First-principles data

Task: estimate the PET-OMat-S (machine-learned potential) result for cubic Na3CaYS4 (space group P-43m).
Answer: bulk modulus 38 GPa

Task: estimate the r²SCAN result for CaAl2Sb (space group P4/mmm) (remark: doubtful: the k-mesh, or the interpolation on it, may be too coarse).
Answer: mean distance to the nearest neighbour 3.108 Å, lattice constant a 4.395 Å and lattice constant c 4.661 Å

Task: estimate the GGA-PBEsol result for tetragonal ordered In0.5Al0.5BAs2 (space group I-42m) (remark: without LO-TO splitting).
Answer: highest zone-center phonon frequency 587 cm-1

Task: estimate the PBEsol+DMFT result for monoclinic PdGeSe4 (space group P2/m) (+1% biaxial strain in the (100) plane).
Answer: largest lasting moment of a d shell in the paramagnet 0.030 μB, largest instantaneous moment of a d shell 0.961 μB and mass enhancement of the quasiparticles 1.015

Q: What does PBEsol+DMFT give for cubic Ni3Pb (space group Pm-3m)?
A: The largest lasting moment of a d shell in the paramagnet is 0.102 μB, the largest instantaneous moment of a d shell is 0.985 μB and the mass enhancement of the quasiparticles is 1.736.

Q: What does HLE17 give for monoclinic Cs2BaPb2Te4 (space group C2/m)?
A: The calculated band gap is 1.36 eV.

Task: estimate the mBEEF result for TiNi2Pd (space group P4/mmm).
Answer: volume 12.4 Å³/atom

Experimentally, C2F6Hg2O6S2 (P-1) at ambient pressure has a volume of 15.53 Å³/atom (diffraction).
Q: What does LDA give for triclinic C2F6Hg2O6S2 (space group P-1) (at 6 GPa)?
A: The volume is 11.4 Å³/atom.

Task: estimate the r2SCAN+D3(BJ) result for orthorhombic SiI3At (space group Pmn21).
Answer: volume 44.5 Å³/atom

Q: What does BEEF-vdW give for triclinic C5H10N2NiO8 (space group P-1)?
A: The largest spin moment on one atom is 1.633 μB.

Task: estimate the SevenNet-0 (machine-learned potential) result for rhombohedral ScCuOTe (space group R-3m).
Answer: elastic constant C44 35.91 GPa, Poisson's ratio (Hill average) 0.362, longitudinal speed of sound in a polycrystal 4.392 km/s, transverse speed of sound in a polycrystal 2.041 km/s and elastic Debye temperature 263.9 K

Task: estimate the DSH result for tetragonal SrLaInO4 (space group I4mm).
Answer: calculated smallest direct gap 6.363 eV